As measured, BiSBr (Pnma) has a band gap of 1.88 eV (SbSI type). Within HSE06@PBE, demicheleite-(Br) (BiSBr) is found to have a computed bandgap energy of 2.6 eV.

Within HSE06, Au2BiScO4 (space group P-3m1) (+1.5% biaxial strain in the (0001) plane) is found to have a computed bandgap energy of 2.1 eV.

HfZrNiSi2 (space group No. 119) was studied in LDA, where its computed bandgap energy equals 0.0 eV.

Within PBE0@PBE, InGaPAs (space group No. 156) ((11-20) plane strained biaxially by +1%, remaining dimensions unchanged) is found to have a computed bandgap energy of 1.6 eV.

Cd6S5Se (space group No. 8) ((001) in-plane biaxial strain of +3%) was studied in HSE06@PBE, where its computed bandgap energy equals 1.8 eV.

Within HSEsol, Ti2N2O (space group No. 36) (-3% [100] uniaxial strain) is found to have a computed bandgap energy of 3.1 eV.

Within r²SCANh, La2TiO5 (space group No. 62) (+2.4% [100] uniaxial strain) is found to have a computed bandgap energy of 4.7 eV.

Within rSCAN, TiPtSi (space group F-43m) is found to have a computed bandgap energy of 1.1 eV.

Within PBEsol, a two-dimensional structure of MgFeClBr3 (in-plane uniaxial ε = +4%, ⊥ shortest lattice translation, other dimensions kept constant) is found to have a computed bandgap energy of 0.0 eV.

Experiment gives ZnO (P63mc) a band gap of 3.2 eV (300 K). wurtzite ZnO was studied in PBEsol, where its computed bandgap energy equals 0.7 eV.

B4AlSbAs4 (space group Cm) (+3% shear strain between [010] and [001]) was studied in HSE06@PBE, where its computed bandgap energy equals 1.2 eV.

KYO2 (space group No. 166) (same cell size and shape as KBiO2) was studied in PBE, where its computed bandgap energy equals 3.5 eV.

Within rev-vdW-DF2, rhombohedral GeSb2Te4 (same cell size and shape as SnSb2Te4) is found to have a computed bandgap energy of 0.3 eV.

Within HSE06, GaAl7P8 (space group Pm) (+1% uniaxial strain along [010]) is found to have a computed bandgap energy of 2.5 eV.

Within HSE06@PBE, MgZnBr4 (space group P2/m) is found to have a computed bandgap energy of 4.4 eV.

Within r²SCAN+D3(BJ), ZrCl4 (space group No. 13) (under 3 GPa) is found to have a computed bandgap energy of 3.6 eV.

Within PBE0, CaPbTi2O6 (space group Pmm2) (on the lattice of SrPbTi2O6) is found to have a computed bandgap energy of 4.7 eV.

In the lab, PbO (phase not stated) shows a band gap of 1.9 eV (298 K). Within HSE06@PBE, PbO (space group No. 31) is found to have a computed bandgap energy of 2.6 eV.

Within PBE0, ZrSi2O6 (space group No. 21) is found to have a computed bandgap energy of 7.5 eV.

Within PBE, Pd3Nb2Se8 (space group No. 55) (under 1.5 GPa) is found to have a computed bandgap energy of 0.4 eV.

In the lab, unstrained MoN (P63mc) shows a band gap of 0 eV (a metal, no gap). delta3-MoN ((0001) in-plane biaxial strain of -0.8%) was studied in LDA, where its computed bandgap energy equals 0.0 eV.

TiMoC (space group P3m1) (+1% uniaxial strain along [0001], other dimensions held) was studied in TPSS, where its computed bandgap energy equals 0.0 eV.

CdSn4S5 (space group I4/mmm) was studied in vdW-DF-C09, where its computed bandgap energy equals 0.0 eV.

CsNbF6 (space group No. 148) (-0.5% [0001] uniaxial strain) was studied in GW (G0W0 from PBE), where its computed bandgap energy equals 9.6 eV.